First-principles data

We ran r²SCAN+rVV10 on Si4AsTe5 [Immm] and found that its min ω<sub>opt</sub>(Γ) is -100 1/cm and its frequency of the highest optical mode at q = 0 neglecting LO–TO splitting is 256 1/cm.

When B<sub>16</sub>FRh<sub>16</sub>Sr<sub>8</sub> [C2] (spin polarization neglected) is calculated with r2SCAN meta-GGA, the calculated density is 6.89 g/cm³, the atomisation energy per atom is 5.58 eV per atom and the density of states at the Fermi level is 0.199 per eV per atom.

We ran r²SCAN+rVV10 on CdIn2SnAs4 [I-42m] and found that its elongation of the Wulff polyhedron is 1.01, its Wulff shape flatness is 1, its area-weighted mean surface energy from the Wulff construction is 0.72 J/m2, its E<sub>f</sub> of a 5 nm nanoparticle is -0.110 eV per atom, its particle sphericity from the Wulff construction is 0.94 and its A({001})/A<sub>total</sub> from the Wulff construction is 0.6 %.

We ran HSE06 hybrid DFT on SmMoO4Cl [C2/m] (remark: 4f levels left out) and found that its calculated E<sub>gap</sub> is 4.05 eV.

We ran r2SCAN meta-GGA on the (20-1) surface of Cu4GaAl3(SO4)8 [C2/m] and found that its ionization energy is 5.46 eV.

We ran HSE06 hybrid DFT on ilmenite-type ZnSiO3 [R-3] and found that its calculated direct band gap is 6.15 eV, its calculated density is 5.24 g/cm³ and its energy relative to competing phases is 142 meV/atom. When it is measured, the density is 5.253 g/cm³ (ilmenite, X-ray density, powder X-ray diffraction).

When a (101)-oriented surface of Ga<sub>3</sub>N<sub>20</sub>O<sub>56</sub>Sb [I-4] is calculated with r²SCAN+rVV10 (remark: may be polar), the specific surface energy is 0.28 J/m2.

When a (112)-oriented surface of Fe<sub>5</sub>Ge<sub>2</sub> [C2/m] is calculated with r2SCAN meta-GGA, the r²SCAN ΔE<sub>ads</sub>(O) is -0.668 eV.

We ran r2SCAN meta-GGA on LaAl2Ge2 [P-3m1] and found that its calculated density is 5.00 g/cm³, its energy relative to competing phases is -34 meV/atom, its atomisation energy per atom is 4.33 eV per atom and its density of states at the Fermi level is 0.35 per eV per atom.

We ran RPBE on a (100)-oriented surface of Fe<sub>4</sub>Ge<sub>7</sub>Zr<sub>4</sub> [I4/mmm] and found that its adsorption energy of atomic hydrogen at the GGA-RPBE level is -0.89 eV, its RPBE-calculated adsorption energy E<sub>ads</sub> for OH is -1.95 eV and its RPBE adsorption energy difference ΔE_H − ΔE_OH is 1.06 eV.

We ran r2SCAN meta-GGA on a (01-1)-oriented surface of Ag<sub>19</sub>Cu<sub>21</sub> [P1] and found that its specific surface energy is 1.17 J/m2.

We ran r2SCAN meta-GGA on a (110)-oriented surface of B2 AlNi and found that its ΔE<sub>ads</sub>(H<sub>2</sub>O) at the r²SCAN level is -0.48 eV, its ΔE<sub>ads</sub>(NH<sub>3</sub>) at the r²SCAN level is -0.75 eV and its r²SCAN relative adsorption energy ΔΔE_ads(H<sub>2</sub>O − NH<sub>3</sub>) is 0.264 eV.

When chalcopyrite CdP<sub>2</sub>Sn is calculated with HSE06 hybrid DFT, the calculated direct band gap is 1.17 eV, the calculated density is 4.77 g/cm³ and the energy relative to competing phases is -17 meV/atom. As measured, it has a band gap of 1.17 eV and a density of 4.86 g/cm³ (chalcopyrite, from lattice constants).

We ran r2SCAN meta-GGA on orthorhombic Dy₂O₅C [Cmcm, orthorhombic] (remark: 4f moments left out) and found that its magnetic moment per atom is 0.00 μB/atom.

We ran r²SCAN+rVV10 on a (100)-oriented surface of F<sub>56</sub>I<sub>7</sub>PXe<sub>8</sub> [I4] and found that its specific surface energy is 0.21 J/m2.

We ran HSE06 hybrid DFT on BaGeO<sub>6</sub>Te [P312] and found that its magnetic moment per atom is 0.00 μB/atom.

When Ga<sub>3</sub>NiY<sub>4</sub> [Pmm2] is calculated with r2SCAN meta-GGA, the calculated E<sub>gap</sub> is 0.00 eV.

We ran the study of adsorption in HSE06+D4 (starting from r²SCAN's structures) on a (001)-oriented surface of HfNTa<sub>2</sub> [P4/nmm] and found that its H adsorption energy (HSE06+D4) is 0.02 eV.

When the (100) surface of Cr3GaN [P-4m2] is calculated with r2SCAN meta-GGA, the specific surface energy is 1.45 J/m2.

When Al<sub>10</sub>Ge<sub>2</sub>O<sub>19</sub> [P1] is calculated with r2SCAN meta-GGA, the clamped-ion permittivity ε<sub>∞</sub> computed with the r2SCAN functional is 2.76.

We ran r²SCANh on Bi<sub>7</sub>Cd<sub>16</sub>LuO<sub>48</sub>Sb<sub>8</sub> [R3] and found that its calculated band gap including spin-orbit coupling is 3.13 eV, its calculated density is 7.93 g/cm³ and its energy relative to competing phases is 31 meV/atom.

We ran GGA-PBEsol on Re<sub>3</sub>Ta<sub>5</sub> [P4/mmm] (compare: elements) and found that its V<sub>PBEsol</sub> is 16.34 Å³/atom and its E<sub>form</sub> at the PBEsol level is -0.364 eV per atom.

We ran HSE06 hybrid DFT on NiRb<sub>2</sub>Se<sub>4</sub>Ta [C2/c] and found that its calculated E<sub>gap</sub> is 2.42 eV.

When Cu<sub>2</sub>Rb<sub>2</sub>SnTe<sub>4</sub> [Ibam] is calculated with r²SCAN+rVV10, the average volume per atom is 32.2 Å³/atom.

When Cr<sub>8</sub>Cu<sub>7</sub>MnO<sub>32</sub> [P-1] is calculated with r²SCANh, the average volume per atom is 11.7 Å³/atom.

When a (0001)-oriented surface of OsSb [P6<sub>3</sub>/mmc] is calculated with r2SCAN meta-GGA, the specific surface energy is 1.00 J/m2.

We ran r²SCAN+rVV10 on As<sub>2</sub>K<sub>4</sub>Zn [R-3m] and found that its elongation of the Wulff polyhedron is 1, its Wulff shape flatness is 1.13, its percentage of total facet area from the dominant form in the equilibrium morphology is 64 %, its area-weighted mean surface energy from the Wulff construction is 0.25 J/m2, its E<sub>f</sub> of a 5 nm nanoparticle is -0.491 eV per atom and its particle sphericity from the Wulff construction is 0.84.

We ran r2SCAN meta-GGA on a (010)-oriented surface of Ga<sub>5</sub>Pd<sub>2</sub>Sc<sub>5</sub> [Immm] and found that its work function φ is 3.84 eV.

We ran r2SCAN meta-GGA on interstitial hydrogen (H<sub>i</sub>) in Hf<sub>3</sub>N<sub>4</sub>Zr<sub>2</sub> [C2/m] and found that its binding energy of a single interstitial H atom is 0.58 eV, its ΔV on adding one H atom is -0.3 Å^3 and its difference in total cell magnetic moment (with minus without one interstitial H atom) is 0.00 Bohr magnetons.

When a (0001)-oriented surface of LaRh<sub>3</sub> [P6<sub>3</sub>/mmc] is calculated with RPA, on RPBE's structures, the RPA adsorption energy of H is -0.52 eV.

When AsCdP [C2] is calculated with r²SCAN+rVV10, the magnetic moment per atom is 0.00 μB/atom.

When AlSb3O6 [Cmc21] is calculated with HSE06 hybrid DFT, the magnetic moment per atom is 0.00 μB/atom.